DFT-PBEsol run on rhombohedral ordered Hf0.25Ti0.75N [R-3m, no. 166] finished: volume = 9.8 Å³/atom
SevenNet-l3i5+D3(BJ) (machine-learned potential) run on tetragonal BiNaO6Ti2 [P4mm, no. 99] (remark: without LO-TO splitting) finished: highest zone-center phonon frequency = 774 cm-1
DFT-PBE run on tetragonal FeSiY [P4/nmm, no. 129] finished: formation energy = -0.65 eV/atom
PBE0@PBE run on rhombohedral ordered ZnSn0.5Ge0.5O3 [R3, no. 146] finished: theoretical band gap = 4.03 eV
PBE+D3 run on NaPSeTe [P3m1], at 1.5 GPa finished: volume = 30.2 Å³/atom
mBJ run on rhombohedral ordered In0.5Ga0.5N [R3m, no. 160] finished: mean electron effective mass = 0.14 m_e
HSE06@PBE run on InGa3Al2N6 [P-4m2], -1.5% biaxial strain in the (001) plane finished: theoretical band gap = 2.50 eV
PBE+D3(BJ) run on TiSnS4 [P3m1], at 1.5 GPa finished: volume = 19.8 Å³/atom
DFT-PBE run on trigonal AsCl9Cs3Sb [P3m1, no. 156] finished: hole mass (harmonic mean over directions) = 1.230 m_e
DFT-PBEsol run on hexagonal SnTi2 [P6_3/mmc, no. 194], -0.5% (0001) biaxial strain finished: energy relative to the unstrained cell = 1.078 meV/atom, mean in-plane stress, positive in tension = -1.645 GPa
rigid-ion Morse (force field) run on cubic SrTiO3 [Pm-3m], -2.4% uniaxial strain along [110] finished: volume = 11.9 Å³/atom; vs measured: unstrained SrTiO3 (Pm-3m): volume = 11.91 Å³/atom (diffraction)
DFT-PBE run on tetragonal H4Na2Pt [I4/mmm, no. 139], -3% (100) biaxial strain finished: mean electron effective mass = 0.52 m_e
WC run on MoTaTe6Zr, two-dimensional (2D) nanosheet finished: net magnetic moment = 0.02 μB/atom
DFT-PBEsol run on monoclinic Mo2NiPtSi4 [Pm, no. 6] finished: volume = 13.9 Å³/atom
DFT-PBEsol run on orthorhombic Al2CoCu [Cmme, no. 67], +3% (001) biaxial strain finished: theoretical band gap = 0.00 eV
DFT-PBE run on tetragonal ordered HfSn0.5Si0.5O4 [I-4m2, no. 119] finished: mean electron effective mass = 0.54 m_e
HSEsol run on orthorhombic O6Si2Ti [C222, no. 21] finished: theoretical smallest direct gap = 6.013 eV
PBE+U run on triclinic Mn2Na2O7V [P-1, no. 2] finished: volume = 12.2 Å³/atom
DFT-PBE run on orthorhombic AlGaNP [Pmm2, no. 25], +1% (001) biaxial strain (remark: doubtful) finished: density of states within about 0.2 eV of the Fermi level = 0.027 states/eV per atom
DFT-PBEsol run on trigonal ordered Na0.5Li2.5P [P3m1, no. 156] finished: density = 1.544 g/cm³, mean distance to the nearest neighbour = 2.528 Å, lattice constant a = 4.301 Å, lattice constant c = 8.030 Å, mean distance from the P site to its 11 nearest neighbours = 2.702 Å
DFT-PBEsol run on L10-ordered FePd, under 1.5 GPa finished: density = 10.30 g/cm³, mean distance to the nearest neighbour = 2.639 Å, shortest distance from Pd to another atom = 2.639 Å
DFT-PBEsol run on trigonal ordered Ga0.5In0.5CuO2 [P-3m1, no. 164] (remark: doubtful: the gap is so narrow that the bands may be inverted) finished: hole mass (harmonic mean over directions) = 2.436 m_e
WC run on orthorhombic O6Pb2SnTi [Amm2, no. 38], +1% (001) biaxial strain finished: volume = 13.4 Å³/atom
rev-vdW-DF2+U run on tetragonal Ba2FeO6Ta [P4/mmm, no. 123], -1% (001) biaxial strain (remark: not the ground state) finished: net magnetic moment = 0.50 μB/atom